How well do first-principles methods describe Cs2TeOF4 (Cmcm)?

### Volume
| source | value | notes |
|---|---|---|
| DFT-r2SCAN | 21.89 Å³/atom | calculated |
| r²SCAN+rVV10 | 20.95 Å³/atom | calculated |
| DFT-PBE | 24.14 Å³/atom | calculated |
| expt. | 21.96 Å³/atom | diffraction |